First-principles data

At the DFT (PBEsol) level, a neutral vacant N site (Va$_\text{N}$) (site 8 of 8) in GeHf$_5$N$_8$ in Pm, No. 6 (28-atom cell) (remark: doubtful) shows a M$_{tot}$ per cell of 0.332 μ_B and a maximum local spin moment of 0.047 μ_B.
At the DFT (PBEsol) level, TiNb2MoN4 in P-3m1 shows an average DOS within approximately ±0.4 eV of the Fermi level of 0.382 states/eV per atom.
At the DFT (PBE) level, ZrTaC$_2$ in R-3m, No. 166 shows an average DOS within approximately ±0.2 eV of the Fermi level of 0.293 states/eV per atom and an avg. Fermi velocity v$_F$ of 7.151 10⁵ m/s.
According to DFT (PBEsol), an In$_2$NSb(11-20) slab in R3m, No. 160 (3.9 Å film) has a ⟨d$_{NN}$⟩ of 2.259 Å, a slab thickness between the outermost nuclei of 3.300 Å and a min. internuclear distance of 2.077 Å.
According to rev-vdW-DF2, In replacing Sn (In$_\text{Sn}$) in alpha-tin(II) sulfide (6.25% In) (remark: doubtful) has a M$_{tot}$ per cell of 0.097 μ_B and a maximum local spin moment of 0.023 μ_B.
According to PBE0@PBE, the (110) surface of InGaP2 in Pmn21 (7.1 Å film) has an E$_{vac}$ − E$_{VBM}$ of 5.04 eV.
According to DFT (PBE), a TiMo(100) slab in Cmmm, No. 65 (11.1 Å film) has a ⟨d$_{NN}$⟩ of 2.622 Å, a slab thickness between the outermost nuclei of 9.406 Å and a min. internuclear distance of 2.569 Å.
According to PET-OMat-S (machine-learned potential), the (100) surface of CaMoS2Cl in I-4m2 (3.8 Å film) has a surface formation energy of 0.47 J/m2.
According to DFT (PBEsol), SnSi$_5$ in I-4m2, No. 119 has a computed electronic gap between occupied and empty levels of 0.186 eV.
At the DFT (r2SCAN) level, an α-quartz germania(0001) slab in P3$_2$21, No. 154 (5.7 Å film) shows a ⟨d$_{NN}$⟩ of 1.695 Å, a slab thickness between the outermost nuclei of 4.843 Å and a min. internuclear distance of 1.629 Å.
At the DFT (PBEsol) level, PdPtS$_2$ in Pmm2, No. 25 (remark: doubtful) shows a G$_{VRH}$ of 26.40 GPa, a modulus of elasticity (Hill average) of 74.18 GPa, a ν$_{VRH}$ of 0.405, a v$_L$ (polycrystal) of 4.472 km s⁻¹, a polycrystalline transverse sound velocity of 1.786 km s⁻¹ and a Debye temperature from elastic wave velocities of 228.4 K.
At the DFT (PBEsol) level, F replacing O (F$_\text{O}$) in nickel(II) oxide (NiO) in R-3m, No. 166 (1 in 14) (remark: doubtful) shows a M$_{tot}$ per cell of 0.001 μ_B and a maximum local spin moment of 1.254 μ_B.
At the DFT (PBEsol) level, an α-rhodium sesquioxide(0001) slab (9.2 Å film) shows a ⟨d$_{NN}$⟩ of 1.966 Å, a slab thickness between the outermost nuclei of 7.934 Å and a min. internuclear distance of 1.905 Å.
According to r2SCAN+rVV10, Co replacing Mn (Co$_\text{Mn}$) in Ti$_2$MnOs in Fm-3m, No. 225 (1 in 8) (remark: doubtful) has a M$_{tot}$ per cell of 3.92 μ_B.
According to DFT (r2SCAN), NaPd$_3$O$_4$ in Pm-3n, No. 223 (remark: doubtful) has an average DOS within approximately ±0.4 eV of the Fermi level of 0.387 states/eV per atom.
At the DFT (PBEsol) level, a neutral vacant Br site (Va$_\text{Br}$) in Li$_6$O$_2$ClBr in P4/mmm, No. 123 (40-atom cell) shows a M$_{tot}$ per cell of 1 μ_B and a maximum local spin moment of 0.011 μ_B.
According to DFT (PBE), the (001) surface of Hf2TiN3 in Immm (18.9 Å film) has an average DOS within approximately ±0.2 eV of the Fermi level of 0.503 states/eV per atom.
According to DFT-LDA, a rock-salt vanadium monocarbide(001) slab in Fm-3m, No. 225 (12.3 Å film) has a computed band-gap energy of 0.00 eV. When bulk VC (NaCl type, Fm-3m) is measured, the band gap is 0 eV (a metal, no gap).
According to DFT (r2SCAN), a 2D sheet of cadmium(II) chloride (CdCl$_2$) in R-3m, No. 166 (3 layers) has an electron affinity (EA) of 3.99 eV.
According to DFT-LDA, the (010) surface of HfZrO4 in P21/m (7.1 Å film) has a computed band-gap energy of 3.41 eV.
According to MEAM (force field), FeNi$_4$ in Immm, No. 71 has a frequency of the lowest Γ-point optical mode (negative values denote imaginary frequencies) of 129.2 cm-1.
According to DFT (PBE), a face-centered cubic titanium(001) slab (10.1 Å film) has a WF of 3.76 eV. Experiment gives Ti (hcp, P63/mmc) a work function of 4.33 eV.
At the MACE-MPA-0 (machine-learned potential) level, an YMnAs$_2$(100) slab in P4/nmm, No. 129 (7.7 Å film) shows a surface formation energy of 1.04 J/m2.
According to DFT (PBE), the (10-10) facet of ruthenium metal (Ru) (9.3 Å film) has an average DOS within approximately ±0.2 eV of the Fermi level of 1.241 states/eV per atom.
At the DFT (PBEsol) level, a sheet of Pb3Si2C3 (remark: doubtful) shows a WF of 4.06 eV.
At the SevenNet-l3i5 (machine-learned potential) level, Sb replacing Zn (Sb$_\text{Zn}$) in ordered Cd$_{0.5}$Zn$_{0.5}$Te in R3m, No. 160 (1 in 7) shows an energy of substitution of 1.32 eV.
According to MACE-MPA-0 (machine-learned potential), a neutral As vacancy in CoAs in Pnma (32-atom cell, As-rich) has a formation energy E$_f$ of 2.17 eV.
At the DFT (PBE) level, a Cs$_4$PdNiSb$_4$(010) slab in C2/m, No. 12 (15.1 Å film) (remark: doubtful: the cells may differ in a second way, such as a distortion that only some of them made, so their differences needn't come from the stated change) shows a computed band-gap energy of 0.41 eV.
At the DFT (PBEsol) level, a neutral Ge interstitial (Ge$_\text{i}$) in SnSi$_5$Ge$_5$C in Pm, No. 6 (24-atom cell, from the pure elements) shows a formation energy E$_f$ of 0.72 eV.
At the MACE-MPA-0+D3(BJ) (machine-learned potential) level, an InAlO$_3$(10-10) slab in P6$_3$/mmc, No. 194 (5.6 Å film) shows a surface formation energy of 1.08 J/m2.
At the hybrid DFT (HSE06) level, the (10-11) facet of icosahedral boron arsenide (B$_6$As) (9.7 Å film) (remark: doubtful: the step to a band edge, which was taken from another method's bands, may not hold here) shows a computed E$_g$^dir of 0.852 eV. Experiment gives B6As (R-3m) a smallest direct gap of 3.46 eV (film, room-temperature spectroscopic ellipsometry).
At the DFT (r2SCAN) level, TiGeSi in C2/c, No. 15 (remark: doubtful: it includes the strain energy of another functional's geometry) shows a heat of formation of -0.44 eV atom⁻¹.